First-principles data

PBE run on cubic RhPd3 (Pm-3m) finished: average volume per atom = 15.0 A^3/atom
PBEsol run on tetragonal HfSiC2 (P-4m2) finished: average volume per atom = 13.0 A^3/atom
PET-OMAD-S (machine-learned potential) run on trigonal Ag2ZnLa3 (P-3m1) finished: average volume per atom = 26.2 A^3/atom
PBE run on B1 lead selenide, P = 2 GPa finished: average volume per atom = 28.8 A^3/atom [observed: PbSe (Fm-3m) at ambient pressure: volume = 28.67 Å³/atom (298 K, diffraction)]
GFN1-xTB (tight binding) run on GaAlAs2 (P3m1), at 4 GPa finished: average volume per atom = 21.6 A^3/atom
PBEsol run on rhombohedral NaNCO (R3m) finished: average volume per atom = 14.2 A^3/atom [observed: volume = 13.93 Å³/atom (diffraction)]
r²SCAN run on α′-InAg3, (001) in-plane biaxial strain of -1.5% (remark: doubtful: the k-mesh, or the interpolation on it, may be too coarse) finished: average volume per atom = 18.3 A^3/atom [observed: unstrained InAg3 (Pm-3m): volume = 17.79 Å³/atom (diffraction)]
LDA run on α-nickel(II) sulfide finished: average volume per atom = 12.4 A^3/atom [observed: volume = 13.60 Å³/atom (diffraction)]
r²SCAN run on Ruddlesden-Popper cesium tetrachlorocadmate finished: average volume per atom = 33.9 A^3/atom [observed: volume = 33.36 Å³/atom (diffraction)]
PET-OMAD-S (machine-learned potential) run on monoclinic ordered MgTe0.25Se0.75 (Cm) finished: average volume per atom = 27.8 A^3/atom
r²SCAN run on Ag (Fm-3m), at 15 GPa finished: average volume per atom = 15.5 A^3/atom [observed: Ag (Fm-3m) at ambient pressure: volume = 16.87 Å³/atom (diffraction)]
PBEsol run on tetragonal Ni2CaP2 (I4/mmm) finished: average volume per atom = 13.8 A^3/atom
r²SCAN+rVV10 run on antiperovskite Ca3NBi (Pm-3m) finished: average volume per atom = 23.2 A^3/atom [observed: volume = 23.36 Å³/atom (diffraction)]
r²SCAN run on tetragonal AlBN2 (P-4m2), (110) in-plane biaxial strain of +1% finished: average volume per atom = 8.2 A^3/atom
PET-MAD-S 1.6 (machine-learned potential) run on 2H-aluminum nitride, (10-10) in-plane biaxial strain of -0.5% finished: average volume per atom = 10.3 A^3/atom [observed: unstrained AlN (P63mc): volume = 10.43 Å³/atom (diffraction)]
PET-MAD-S 1.6 (machine-learned potential) run on WVC2 (Pmm2) finished: average volume per atom = 9.9 A^3/atom